DFT results

crystal & space group & case & functional & remark & result & measured \\
\hline
YFeB (yttrium iron boride) & P4/nmm, no. 129 & (001) in-plane biaxial strain of +2% & MACE-MPA-0 (machine-learned potential) & - & mean atomic volume 16.6 Å^3/atom & - \\
Ag2CdSnTe4 & I-42m & -1% uniaxial strain along [001] & GGA-PBEsol & - & total energy per atom referenced to zero strain 0.246 meV per atom; uniaxial normal stress (compression negative) -0.228 GPa & - \\
MgSbS2I & C2/m, no. 12 & fixed MgSbSe2I cell & TASK & - & calculated E_g (direct) 1.784 eV & - \\
ordered Ta8Al0.5Ga0.5 & C2/m, no. 12 & - & r²SCAN & - & mean atomic volume 17.8 Å^3/atom & - \\
Cr3S4 & R-3 & at 8 GPa & PBEsol+DMFT & - & largest long-lived d-shell local moment in the paramagnetic state 0.268 μ_B; maximum instantaneous local moment of a d shell 1.944 μ_B; quasiparticle mass renormalisation 1.255 & - \\
Sr4Te3 (strontium telluride) & R-3m, no. 166 & uniaxially strained by -1.6% along [1-100] & MACE-MPA-0+D3(BJ) (machine-learned potential) & - & mean atomic volume 39.9 Å^3/atom & - \\
Al6GaP4As3 & R3m & +1.6% biaxial strain in the (0001) plane & r²SCAN & - & m_h* (harmonic average over directions) 0.319 mₑ; total energy per atom referenced to zero strain 6.312 meV per atom; direction-averaged in-plane stress σ_ip (positive for tension) 2.901 GPa & - \\
BaBiCuTe3 (barium bismuth copper telluride) & Cmcm, no. 63 & - & r²SCAN & - & E_form -0.81 eV per atom & - \\
Sr2CuSb2O8 & C2/m, no. 12 & fixed Sr2CuP2O8 cell & r²SCAN & - & strong-absorption edge at α = 10 × 10⁴ cm⁻¹ 3.498 eV; power reflection coefficient at 589 nm 11.99 %; refractive index at 589 nm 2.060; 589 nm extinction coefficient 0.004; refractive index at 193 nm 1.982; 193 nm extinction coefficient 0.290 & - \\
HfTa3C4 (hafnium tantalum carbide) & C2/m, no. 12 & - & MACE-MPA-0 (machine-learned potential) & without LO-TO splitting & top zone-centre optical mode 702 cm^-1 & - \\
PtCoO2 (platinum cobalt oxide) & R-3m, no. 166 & uniaxially strained by -1% along [1-100] & r²SCAN & - & calculated E_g 0.00 eV & unstrained PtCoO2 (delafossite 3R, R-3m): band gap 0 eV (metallic, no gap) \\
Ba2PtCuSb2 (barium platinum copper antimonide) & P-6m2, no. 187 & (0001) in-plane biaxial strain of -1.5% & MACE-MPA-0 (machine-learned potential) & - & mean atomic volume 29.3 Å^3/atom & - \\